* monoclinic Pb2Nb2O3(SeO3)4 in #15, r2SCAN-optimized structure: LC-ωPBE calculated electronic band gap 8.9 eV; vs experimental value: Pb2Nb2O3(SeO3)4 (monoclinic): band gap = 3.15 eV
* crednerite (CuMnO2): optB86b-vdW lattice parameter a 5.555 Å, unit cell dimension b 2.866 Å, c 5.905 Å, beta 103.53 deg; vs experimental value: a = 5.592, b = 2.883, c = 5.892 Å (on the paper's own axes)
* B2 thallium bromide: DFT (PBEsol) formation energy per atom -0.8 eV/atom; vs experimental value: formation enthalpy = -173.2 kJ/mol (298.15 K)
* orthorhombic lithium borohydride in #62: vdW-DF3-opt2 lattice parameter a 6.951 Å, unit cell dimension b 4.344 Å, c 6.557 Å
* tetragonal dimanganese boride: DFT (PBE) volume per atom 9 Å³/atom; vs experimental value: volume = 9.29 Å³/atom (diffraction)
* inverse spinel NiFe2O4 in Imma: HSEsol volume per atom 10 Å³/atom
* β-gallium(II) sulfide: r²SCAN+D3 rigidity modulus μ of the isotropic aggregate 22.7 GPa, Young's modulus (isotropic average) 56.3 GPa, isotropic transverse contraction ratio 0.240, elastic constant C11 124 GPa, elastic constant C12 32.1 GPa, elastic constant C13 9.6 GPa; vs experimental value: C11 = 157 GPa (β, single crystal, Brillouin scattering), C12 = 33.4 GPa (Brillouin scattering by Polian et al.), C13 = 15 GPa (β, single crystal, Brillouin scattering)
* cubic cesium silver antimony chloride: optB86b-vdW volume per atom 30 Å³/atom; vs experimental value: volume = 30.32 Å³/atom (213 K, diffraction)
* orthorhombic dicalcium cuprate in #71: revPBE+D3, Reuss's bound, as under hydrostatic pressure compression modulus 111 GPa
* AlB2-type scandium diboride: PBE0 elastic constant C33 413 GPa, elastic constant C44 197 GPa, elastic constant C66 238 GPa
* orthorhombic YCu2 intermetallic in #74: r²SCAN+rVV10 formation energy per atom -0.2 eV/atom
* Li2ZrF6 in P-31m: PBE0 calculated electronic band gap 9.9 eV
* hexagonal dinickel phosphide in #189, r2SCAN-optimized structure: RPA binding energy per atom relative to free atoms 4.36 eV/atom
* K2B4O7 in P-1: optB86b-vdW formation energy per atom -2.5 eV/atom; vs experimental value: K2B4O7 (phase not stated): formation enthalpy = -3326.3 kJ/mol (298 K)
* rock-salt HfC in Fm-3m: PBE+D3 compression modulus 244 GPa; vs experimental value: bulk modulus = 241 GPa (298 K)
* monoclinic lanthanum oxysulfate in #15: optB88-vdW formation energy per atom -2.9 eV/atom
* FeO in Fm-3m: optB88-vdW formation energy per atom -1.1 eV/atom; vs experimental value: formation enthalpy = -272 kJ/mol (powder, tabulated thermochemical value)
* orthorhombic CsCu2I3 (cesium copper iodide) in #63: r²SCAN0 calculated minimum direct band gap 4.27 eV
* CeIn3 in Pm-3m: HSE06+D3 spin moment of cerium 1.00 μ_B; vs experimental value: ordered moment = 0.48 μB (for Ce, neutron diffraction)
* Cu3Au-type PdCu3: rVV10 formation energy per atom -0.1 eV/atom
* Sr2YbNbO6 in P21/c: r²SCAN0 lattice parameter a 5.759 Å, unit cell dimension b 5.810 Å, c 9.971 Å, beta 125.09 deg; vs experimental value: a = 5.79, b = 5.817 Å (295 K, neutron powder diffraction, on the paper's own axes)
* beta-magnesium silicide, r2SCAN-optimized structure: QSGW calculated minimum direct band gap 2.65 eV; vs experimental value: smallest direct gap = 2.17 eV
* Co2FeGa in Fm-3m: HSE06 hybrid DFT volume per atom 12 Å³/atom; vs experimental value: volume = 11.80 Å³/atom (diffraction)
* orthorhombic SrMgSnSe4 (strontium magnesium tin selenide) in #43: optB88-vdW volume per atom 29 Å³/atom; vs experimental value: volume = 28.47 Å³/atom (293 K, diffraction)
* chalcopyrite silver gallium selenide in #122: PBE0 rigidity modulus μ of the isotropic aggregate 19.5 GPa, Young's modulus (isotropic average) 52.3 GPa, isotropic transverse contraction ratio 0.343, elastic constant C11 75.3 GPa, elastic constant C12 46.6 GPa, elastic constant C13 47.4 GPa; vs experimental value: C11 = 80.1 GPa (inelastic neutron scattering), C12 = 51.6 GPa (inelastic neutron scattering), C13 = 52.6 GPa (inelastic neutron scattering)
* Ga2SnGeS6 in Fdd2: vdW-DF3-opt2 volume per atom 24 Å³/atom; vs experimental value: volume = 23.79 Å³/atom (298 K, diffraction)
* spinel sodium molybdate: optB86b-vdW calculated minimum direct band gap 4.39 eV; vs experimental value: optical gap = 4.57 eV (absorption edge from [F(R)hv]^2 plot, UV-Vis diffuse reflectance)
* Y-124 (Y124): rev-vdW-DF2 volume per atom 13 Å³/atom; vs experimental value: volume = 13.49 Å³/atom (295 K, diffraction)
* orthorhombic terbium manganite in #62: revPBE (remark: the highest polar mode's) TO phonon wavenumber at the Brillouin zone centre 532 cm^-1
* monoclinic Tl2Hg3Te4 (thallium mercury telluride) in #15: BEEF-vdW formation energy per atom -0.1 eV/atom
* calcite-type iron borate: vdW-DF2 formation energy per atom -2.1 eV/atom
* orthorhombic thorium sesquisulfide in #62: optB88-vdW formation energy per atom -2.1 eV/atom; vs experimental value: formation enthalpy = -262 kcal/mol, or -2.272 eV/atom (298 K)